## SO₃I₂Cl [P1̄, #2]
the Bethe-Salpeter equation (on r²SCAN's bands) results
binding energy of the lowest singlet exciton by the Bethe-Salpeter equation: 1.346 eV
separation of the lowest singlet from the first that isn't dark: 856 meV
height of the lowest singlet exciton above the lowest triplet: 351.3 meV

## CuMoCl₄ [Cmcm, #63]
r²SCAN+U+rVV10 results
magnetic moment: 0.00 μB per atom

## Ni₂ScO₄ [I4₁/a, #88]
DFT (r2SCAN) results
largest atomic moment: 0.42 μB
magnetisation: 0.00 T
lead of parallel spins over the best other order: -5 meV per magnetic atom

## HgCdTe₂ [Cmmm, #65]
hybrid DFT (HSE06) results
calculated least direct gap: 0.81 eV

## La2PtP2 [P63/mmc]
DFT (r2SCAN) results
magnetic moment: 0.00 μB per atom

## Li3Mn4Ni5Ge4 [P-43m]
DFT (r2SCAN) results
density: 6.99 g/cm³
energy above competing phases: 29 meV/atom
cohesive energy: 3.84 eV/atom
states at Fermi level: 0.33 per eV per atom

## Li3Mn2RhP3 [P4/nmm]
DFT (r2SCAN) results
formation energy: -0.76 eV per atom

## trinickel diborate kotoite
hybrid DFT (HSE06) results
calculated least direct gap: 4.99 eV
density: 4.87 g/cm³

## elpasolite K2NaScF6 [Fm-3m]
r²SCAN+rVV10 results
volume: 14.7 Å³ per atom
experiment: volume = 15.20 Å³/atom (diffraction)

## Co₃Be₂Ge [P3̄m1, #164]
DFT (r2SCAN) results
density: 7.74 g/cm³
energy above competing phases: -11 meV/atom
cohesive energy: 4.48 eV/atom
states at Fermi level: 0.25 per eV per atom

## sodium trifluorocuprate (NaCuF₃) [Pnma, #62]
DFT (r2SCAN) results
largest atomic moment: 0.75 μB
magnetisation: 0.00 T
lead of parallel spins over the best other order: -25 meV per magnetic atom

## WMo₂S₅ [Cm, #8]
hybrid DFT (HSE06) results
calculated band gap: 0.89 eV

## dilithium metasilicate (Li₂SiO₃) [C2/c, #15]
DFT-PBE results
density: 3.30 g/cm³
energy above competing phases: 187 meV/atom
cohesive energy: 5.20 eV/atom
experiment: Li2SiO3 (Cmc21): density = 2.48 g/cm³

## ScZr₇Co₁₆In₈ [Fm3̄m, #225]
DFT (r2SCAN) results
density: 8.48 g/cm³
energy above competing phases: 1 meV/atom
cohesive energy: 4.63 eV/atom
states at Fermi level: 0.25 per eV per atom

## MnVReO₇ [R3, #146]
DFT (r2SCAN) results
largest atomic moment: 3.90 μB
magnetisation: 0.00 T
lead of parallel spins over the best other order: -10 meV per magnetic atom

## Bi2SiO5 [Aem2], no spin
DFT (r2SCAN) results
density: 7.89 g/cm³
cohesive energy: 4.90 eV/atom